[HSE] Bi6TeO12 (space group R-3), point defect Ge_Bi, 8.33% Ge-doped: calculated max. energy gap near EF = 1.368 eV, calculated E_LUMO − E_HOMO = 1.126 eV, total spin moment per cell = 1 μB, largest local magnetic moment (spin contribution) = 0.150 μB
[HSE] InGa4Al3N8 (space group Pm), neutral Ga-on-In antisite, 64-atom cell: calculated max. energy gap near EF = 3.364 eV, calculated E_LUMO − E_HOMO = 3.364 eV
[HSE] ZnMoO4 (space group P2/c), Sn substituting for Zn, 1 in 4: calculated max. energy gap near EF = 3.118 eV, calculated E_LUMO − E_HOMO = 0.067 eV; vs measured: undoped ZnMoO4 (wolframite, P2/c): band gap 3.22 eV
[TASK] Al7As4Sb3 (space group Cm), neutral As-on-Sb antisite (site 3 of 3), 28-atom cell: calculated max. energy gap near EF = 1.645 eV, calculated E_LUMO − E_HOMO = 1.645 eV; vs measured: Al7As4Sb3 (alloy, F-43m): band gap 1.64 eV (film, photocurrent spectrum)
[GGA-PBEsol] TlNa2PO4 (space group I-42m): calculated max. energy gap near EF = 3.489 eV, calculated E_LUMO − E_HOMO = 3.489 eV
[DD-PBE0] LiFeC2O6 (space group R-3), H substituting for O, 1 in 24 (remark: not the ground state): calculated max. energy gap near EF = 1.426 eV, calculated E_LUMO − E_HOMO = 0.949 eV, total spin moment per cell = 19 μB, largest local magnetic moment (spin contribution) = 4.194 μB
[HISS] La3NTe3 (space group C2/m), C substituting for N, 1 in 4: calculated max. energy gap near EF = 0.892 eV, calculated E_LUMO − E_HOMO = 0.847 eV, total spin moment per cell = 1 μB, largest local magnetic moment (spin contribution) = 0.307 μB
[r2SCAN+D3(BJ)-ATM] Ba3Sr3As4P2 (space group P-62m): calculated max. energy gap near EF = 0.616 eV, calculated E_LUMO − E_HOMO = 0.616 eV
[r2SCAN+rVV10] Sn2OF5 (space group C2/m), point defect N_O, site fraction 1/4: calculated max. energy gap near EF = 1.846 eV, calculated E_LUMO − E_HOMO = 0.000 eV
[evGW@r2SCAN] copper zinc tin sulphide (space group P-42c): calculated max. energy gap near EF = 0.591 eV, calculated E_LUMO − E_HOMO = 0.591 eV
[GGA-PBEsol] akimotoite (magnesium metasilicate) (space group R-3), point defect Au_Si, site fraction 1/8: calculated max. energy gap near EF = 2.599 eV, calculated E_LUMO − E_HOMO = 0.552 eV; vs measured: undoped MgSiO3 (enstatite, Pbca): band gap 8.8 eV (300 K, normal-incidence specular reflectance)
[r²SCAN] TaLaN2O (space group Pmc2_1), point defect Va_Ta⁰, 40-atom simulation cell: calculated max. energy gap near EF = 0.514 eV, calculated E_LUMO − E_HOMO = 0.000 eV; vs measured: undoped TaLaN2O (perovskite): optical gap 2.0 eV (powder, 298 K, diffuse reflectance onset)
[LAK] chalcopyrite magnesium germanium diarsenide, vanadium atom occupying a Ge lattice site, site fraction 1/8: calculated max. energy gap near EF = 0.514 eV, calculated E_LUMO − E_HOMO = 0.514 eV
[r2SCAN0+SOC] SnPb2SeTe2 (space group P1): calculated max. energy gap near EF = 0.475 eV, calculated E_LUMO − E_HOMO = 0.475 eV
[HSE] Ga6N3P2As (space group C222), point defect S_P, site fraction 1/4: calculated max. energy gap near EF = 1.270 eV, calculated E_LUMO − E_HOMO = 0.000 eV
[r2SCAN+D3(BJ)-ATM] In3Ga2P5 (space group Imm2), neutral Ga-on-P antisite (site 1 of 3), 30-atom cell (remark: doubtful): calculated max. energy gap near EF = 0.329 eV